{"formula": "LuO2Rb", "sg": "P6_3/mmc", "xc": "an estimate of Ce³⁺'s light (r2SCAN+U ΔSCF and a learned potential's force constants, scaled to measurement)", "estimated energy of Ce³⁺'s 5d-4f emission [eV]": 2.01}
{"formula": "NaLiCaI4", "sg": "Pnma", "xc": "an estimate of Ce³⁺'s light (r2SCAN+U ΔSCF and a learned potential's force constants, scaled to measurement)", "estimated energy of Ce³⁺'s 5d-4f emission [eV]": 3.12}
{"formula": "orthorhombic LaYO3", "sg": "Pnma", "case": "site: Y", "xc": "an estimate of Ce³⁺'s light (PBEsol ΔSCF and a learned potential's force constants, scaled to measurement)", "estimated energy of Ce³⁺'s 5d-4f emission [eV]": 2.41}
{"formula": "pseudowollastonite-type NO2SiY", "sg": "C2/c", "xc": "an estimate of Ce³⁺'s light (r2SCAN+U ΔSCF and a learned potential's force constants, scaled to measurement)", "estimated energy of Ce³⁺'s 5d-4f emission [eV]": 3.08}
{"formula": "Al2CaO4", "sg": "P2_1/m", "xc": "an estimate of Ce³⁺'s light (r2SCAN+U ΔSCF and a learned potential's force constants, scaled to measurement)", "estimated energy of Ce³⁺'s 5d-4f emission [eV]": 3.04}
{"formula": "AlLaO5Sr2", "sg": "Ima2", "xc": "an estimate of Ce³⁺'s light (PBEsol ΔSCF and a learned potential's force constants, scaled to measurement)", "estimated energy of Ce³⁺'s 5d-4f emission [eV]": 2.50}
{"formula": "I3PSr3", "sg": "I4_132", "xc": "an estimate of Ce³⁺'s light (r2SCAN+U ΔSCF and a learned potential's force constants, scaled to measurement)", "estimated energy of Ce³⁺'s 5d-4f emission [eV]": 2.50}
{"formula": "Sr3YScO6", "sg": "R-3c", "xc": "an estimate of Ce³⁺'s light (r2SCAN+U ΔSCF and a learned potential's force constants, scaled to measurement)", "estimated energy of Ce³⁺'s 5d-4f emission [eV]": 1.82}
{"formula": "CaLi2O4Si", "sg": "I-42m", "xc": "an estimate of Ce³⁺'s light (PBEsol ΔSCF and a learned potential's force constants, scaled to measurement)", "estimated energy of Ce³⁺'s 5d-4f emission [eV]": 3.22}
{"formula": "delta′-O3SiSr", "xc": "an estimate of Ce³⁺'s light (r2SCAN+U ΔSCF and a learned potential's force constants, scaled to measurement)", "estimated energy of Ce³⁺'s 5d-4f emission [eV]": 3.54}
{"formula": "B3Gd2LiO10Si", "sg": "Pc", "xc": "an estimate of Ce³⁺'s light (r2SCAN+U ΔSCF and a learned potential's force constants, scaled to measurement)", "estimated energy of Ce³⁺'s 5d-4f emission [eV]": 3.22}
{"formula": "AlBa2FO9SiSr4", "sg": "I-4", "xc": "an estimate of Ce³⁺'s light (r2SCAN+U ΔSCF and a learned potential's force constants, scaled to measurement)", "estimated energy of Ce³⁺'s 5d-4f emission [eV]": 2.84}
{"formula": "CaF6Ge", "sg": "R-3", "xc": "an estimate of Ce³⁺'s light (PBEsol ΔSCF and a learned potential's force constants, scaled to measurement)", "estimated energy of Ce³⁺'s 5d-4f emission [eV]": 4.38}
{"formula": "calcio-olivine (Ca2O4Si)", "xc": "an estimate of Ce³⁺'s light (PBEsol ΔSCF and a learned potential's force constants, scaled to measurement)", "estimated energy of Ce³⁺'s 5d-4f emission [eV]": 2.44}
{"formula": "SrHf(BO3)2", "sg": "R-3", "xc": "an estimate of Ce³⁺'s light (r2SCAN+U ΔSCF and a learned potential's force constants, scaled to measurement)", "estimated energy of Ce³⁺'s 5d-4f emission [eV]": 3.91}
{"formula": "LaYB2O6", "sg": "P-1", "xc": "an estimate of Ce³⁺'s light (PBEsol ΔSCF and a learned potential's force constants, scaled to measurement)", "estimated energy of Ce³⁺'s 5d-4f emission [eV]": 3.30}
{"formula": "ordered CsBa0.5Sr0.5I3", "sg": "P2_1/c", "xc": "an estimate of Ce³⁺'s light (r2SCAN+U ΔSCF and a learned potential's force constants, scaled to measurement)", "estimated energy of Ce³⁺'s 5d-4f emission [eV]": 3.17}
{"formula": "CaHf(PO4)2", "sg": "Pnma", "xc": "an estimate of Ce³⁺'s light (r2SCAN+U ΔSCF and a learned potential's force constants, scaled to measurement)", "estimated energy of Ce³⁺'s 5d-4f emission [eV]": 3.50}
{"formula": "Ba2Be2C3N8Sr2", "sg": "P4/mbm", "xc": "an estimate of Ce³⁺'s light (PBEsol ΔSCF and a learned potential's force constants, scaled to measurement)", "estimated energy of Ce³⁺'s 5d-4f emission [eV]": 2.24}
{"formula": "Br6Cs2NaY", "sg": "I4/m", "xc": "an estimate of Ce³⁺'s light (r2SCAN+U ΔSCF and a learned potential's force constants, scaled to measurement)", "estimated energy of Ce³⁺'s 5d-4f emission [eV]": 3.38}
{"formula": "LaAlBr6", "sg": "Pnna", "xc": "an estimate of Ce³⁺'s light (PBEsol ΔSCF and a learned potential's force constants, scaled to measurement)", "estimated energy of Ce³⁺'s 5d-4f emission [eV]": 3.34}
{"formula": "GdH6LiRb2", "sg": "Fm-3m", "xc": "an estimate of Ce³⁺'s light (PBEsol ΔSCF and a learned potential's force constants, scaled to measurement)", "estimated energy of Ce³⁺'s 5d-4f emission [eV]": 2.12}
{"formula": "BaCaO4Si", "sg": "P3m1", "xc": "an estimate of Ce³⁺'s light (r2SCAN+U ΔSCF and a learned potential's force constants, scaled to measurement)", "remark": "in a strongly distorted host", "estimated energy of Ce³⁺'s 5d-4f emission [eV]": 2.84}
{"formula": "Al2BaBeMgN4", "sg": "I4/m", "xc": "an estimate of Ce³⁺'s light (PBEsol ΔSCF and a learned potential's force constants, scaled to measurement)", "estimated energy of Ce³⁺'s 5d-4f emission [eV]": 1.92}
{"formula": "ordered CsSr0.5Ca0.5Br3", "sg": "P2_1/c", "xc": "an estimate of Ce³⁺'s light (PBEsol ΔSCF and a learned potential's force constants, scaled to measurement)", "estimated energy of Ce³⁺'s 5d-4f emission [eV]": 3.51}
{"formula": "ordered Cs0.25Rb0.75LuO2", "sg": "R-3m", "xc": "an estimate of Ce³⁺'s light (r2SCAN+U ΔSCF and a learned potential's force constants, scaled to measurement)", "estimated energy of Ce³⁺'s 5d-4f emission [eV]": 1.79}
{"formula": "Sr3LuInO6", "sg": "R-3c", "xc": "an estimate of Ce³⁺'s light (PBEsol ΔSCF and a learned potential's force constants, scaled to measurement)", "estimated energy of Ce³⁺'s 5d-4f emission [eV]": 2.39}
{"formula": "Li2SrSiO4", "sg": "Ama2", "xc": "an estimate of Ce³⁺'s light (r2SCAN+U ΔSCF and a learned potential's force constants, scaled to measurement)", "estimated energy of Ce³⁺'s 5d-4f emission [eV]": 3.12}
{"formula": "perovskite LaLuO3", "xc": "an estimate of Ce³⁺'s light (r2SCAN+U ΔSCF and a learned potential's force constants, scaled to measurement)", "estimated energy of Ce³⁺'s 5d-4f emission [eV]": 3.53}
{"formula": "KS4SiY", "sg": "P2_1", "xc": "an estimate of Ce³⁺'s light (PBEsol ΔSCF and a learned potential's force constants, scaled to measurement)", "estimated energy of Ce³⁺'s 5d-4f emission [eV]": 2.61}
{"formula": "BaCsI3", "sg": "Pnma", "xc": "an estimate of Ce³⁺'s light (r2SCAN+U ΔSCF and a learned potential's force constants, scaled to measurement)", "estimated energy of Ce³⁺'s 5d-4f emission [eV]": 3.19}
{"formula": "melilite-type Be2O7SiY2", "xc": "an estimate of Ce³⁺'s light (r2SCAN+U ΔSCF and a learned potential's force constants, scaled to measurement)", "estimated energy of Ce³⁺'s 5d-4f emission [eV]": 3.16}